AsKLiRb (P21/m) / DD-PBE0 / calculated smallest valence-to-conduction band gap at the same k-point 1.760 eV
CuLaOTe (P4/nmm) / HSE06 / calculated smallest valence-to-conduction band gap at the same k-point 2.296 eV [measured: band gap 2.4 eV (powder, optical measurement)]
BiLaNa2S3Te (Pm), +0.5% uniaxial strain along [001] / evGW@r²SCAN / calculated smallest valence-to-conduction band gap at the same k-point 3.304 eV
MgO2Sn (I4mm), +1% biaxial strain in the (100) plane / B3LYP / calculated smallest valence-to-conduction band gap at the same k-point 3.574 eV
Ag3S3SeTa (R3m) / HSE06 / calculated smallest valence-to-conduction band gap at the same k-point 3.288 eV / hole conductivity effective mass (directional harmonic mean) 0.751 mₑ
Ba2ScAsO6 (Fm-3m) / PBEsol / calculated smallest valence-to-conduction band gap at the same k-point 2.722 eV
CaN2Si (Cmce) / HSE06 / calculated smallest valence-to-conduction band gap at the same k-point 3.414 eV [measured: CaN2Si (orthorhombic, Pbca): optical gap 4.16 eV (powder, diffuse reflection spectrum)]
chalcopyrite AgInS2 (I-42d) / HSE06 / calculated smallest valence-to-conduction band gap at the same k-point 1.520 eV [measured: band gap 1.87 eV (chalcopyrite, direct)]